r²SCANh run on SrCu2SiSe4 (space group I222) finished: calculated minimum direct band gap = 1.32 eV, density = 4.92 g/cm3, signed distance to the hull of all other phases (positive above) = 40 meV/atom
RPBE run on TcMn2C (space group Pnma), (110) surface finished: ΔE_N (RPBE) = -1.17 eV
r²SCAN+D4 run on monoclinic Nb2Se2S (space group P2_1/m, no. 11) finished: net magnetization = 0.0 μ_B/atom
r²SCAN+rVV10 run on monoclinic Ti2PbO6 (space group C2/m, no. 12) finished: calculated energy gap = 1.4 eV
GGA-PBEsol run on cubic AlIrLi2 (space group F-43m, no. 216) finished: bulk modulus = 102 GPa
HSE run on cubic indium(III) nitride (InN) (space group F-43m, no. 216) finished: cell volume per atom = 15 Å³ per atom [measured: InN (P63mc): volume = 15.39 Å³/atom (diffraction)]
r²SCAN, from the Fermi surface run on tetragonal Al5MgLi2 (space group I4/mmm, no. 139) finished: average plasma frequency ω_p = 7.79 eV
HSE06 with spin-orbit coupling where it matters, averaged at 300 K, over all directions run on tetragonal Ga2SiTe (space group I-42d, no. 122) finished: ⟨m_h*⟩ (HSE06) = 0.35 m0
a search for hops corrected in HSE06 (with a learned potential, which alone relaxed some or all structures) run on orthorhombic CdSiN2 (space group Pna2_1, no. 33) (remark: here with no correction for the supercell's size) finished: E_m (Cu_i, lowest-barrier path, HSE06) = 0.721 eV
r²SCAN run on thortveitite-type cadmium pyroarsenate finished: enthalpy of formation = -1.4 eV atom⁻¹
r²SCAN run on Co3Ir5 (space group C2/c) finished: shear elastic modulus = 137 GPa, modulus of elasticity in tension = 356 GPa
r²SCAN run on hexagonal FeNbB (space group P-62m, no. 189) finished: elongation of the equilibrium crystal habit = 1, flatness of the Wulff construction = 1.02, percentage area of the main crystallographic form in the equilibrium habit = 42.4 %, mean surface energy of the equilibrium morphology = 3.18 J/m2, formation energy at a particle size of 5 nm = -0.231 eV atom⁻¹, particle sphericity from the Wulff construction = 0.97
r²SCAN run on Ta3AlN (space group Cmcm), (023) surface finished: E_surf = 2.5 J/m2
r²SCAN run on orthorhombic AgZr3N(011) surface (space group Cmcm, no. 63) finished: work function = 3.6 eV
r²SCAN run on K2SnSe3 (space group P-1), (100) surface finished: E_surf = 0.2 J/m2
r²SCAN run on cubic Ir3Fe (space group Pm-3m, no. 221) finished: maximum local moment m_max = 3.21 Bohr magnetons, μ_0M_s = 0.00 T, absolute value of the spin polarization at E_F = 0.00 %, energy by which FM order is favored over the best competing order = -53 meV per magnetic atom
r²SCAN+rVV10 run on TcGa31Sb8As24 (space group R3m) finished: net magnetization = 0.0 μ_B/atom
r²SCAN run on SrAu5 (space group P6/mmm) finished: density = 13.92 g/cm3, signed distance to the hull of all other phases (positive above) = -36 meV/atom, crystal binding energy relative to isolated atoms = 3.64 eV atom⁻¹, electronic DOS g(E_F) = 0.34 per eV per atom
r²SCAN+U run on rhombohedral V2Mn3Mg2Ba7O20 (space group R-3m, no. 166) finished: net magnetization = 0.0 μ_B/atom
r²SCAN+rVV10 run on Zr3Pd4 (space group R-3), (41-50) surface finished: E_surf = 2.0 J/m2
r²SCAN+rVV10 run on NiAs-type platinum monobismuthide, H interstitial defect (H_i) finished: H binding energy (one added atom) = -0.76 eV, effective volume of one added hydrogen atom = 7.8 Å^3, M_tot(host cell + one H atom) − M_tot(host cell) = 0.00 Bohr magnetons
r²SCAN+rVV10 run on trigonal SnAg2Li6 (space group P-3m1, no. 164) finished: density = 4.13 g/cm3, signed distance to the hull of all other phases (positive above) = 31 meV/atom, crystal binding energy relative to isolated atoms = 2.42 eV atom⁻¹, electronic DOS g(E_F) = 0.40 per eV per atom
r²SCAN run on LuYO3 (space group P3m1) finished: net magnetization = 0.0 μ_B/atom
LDA run on tetragonal SnCu2 (space group P4/nmm, no. 129), compare: elements finished: LDA equilibrium volume = 14.89 Å³ per atom, energy of formation ΔE_f (DFT-LDA) = -0.009 eV atom⁻¹